Simulation summary

In experiments on Ta (Im-3m), the bulk modulus is 200 GPa. PW91 gives Ta (Im-3m, no. 229) a bulk modulus of 197 GPa.